Task: estimate the PET-MAD-S 1.6 (machine-learned potential) result for rock-salt TiN (Fm-3m) (-1% biaxial strain in the (110) plane).
Answer: elastic strain energy 2.930 meV atom⁻¹ and ⟨σ∥⟩ (tension positive) -5.027 GPa

Task: estimate the rVV10 result for ZrPt3S4Se4 (P2/m, #10).
Answer: lowest zone-center optical phonon frequency (negative if imaginary) -109.0 cm-1

When TaC (Fm-3m) is measured, the volume is 11.04 Å³/atom (diffraction).
Task: estimate the PET-OMAD-S (machine-learned potential) result for tantalum carbide (P63mc, #186) (P63mc configuration 1 prior to optimization).
Answer: V/N 13.8 Å^3/atom

Q: What does optB88-vdW give for wurtzite SiGe?
A: The C33 is 180.2 GPa, the C44 is 44.39 GPa, the VRH Poisson's ratio is 0.197, the theoretical Vickers hardness (Hv, empirical model) is 8.431 GPa, the longitudinal sound speed in the polycrystalline material is 6.217 km/s and the polycrystalline transverse sound velocity is 3.819 km/s.

Q: What does DFT-LDA give for Mg3Zn5S8 (Pm, #6) (biaxially strained by +2% in the (100) plane)?
A: The V/N is 20.3 Å^3/atom.

Q: What does SCAN give for TaMo5 (Cmmm) (+2% biaxial strain in the (001) plane)?
A: The calculated band gap is 0.00 eV.

Q: What does WC give for GdY (R-3m, #166) (using the LaY cell parameters)?
A: The total magnetic moment per atom is 3.67 Bohr magnetons per atom.

Task: estimate the CHGNet 0.3.0+D3(BJ) (machine-learned potential) result for hafnium diselenide (Pa-3, #205).
Answer: V/N 23.3 Å^3/atom

Task: estimate the WC result for Hf2ZrNb2N5 (Immm, #71).
Answer: mean density of states in a window of roughly ±0.2 eV centred on EF 0.443 states/eV per atom

Task: estimate the r2SCAN+rVV10 result for B2 RuTi.
Answer: mean density of states in a window of roughly ±0.2 eV centred on EF 0.221 states/eV per atom and mean magnitude of the group velocity on the Fermi surface 7.532 10⁵ m/s

Q: What does HSE03 give for TaVO5 (C2/m, #12) (biaxially strained by +2% in the (001) plane)?
A: The calculated band gap is 2.41 eV.

Task: estimate the SevenNet-0 (machine-learned potential) result for CSi3O8 (P3m1, #156) (remark: without LO-TO splitting).
Answer: highest Γ-point phonon frequency 1326 cm-1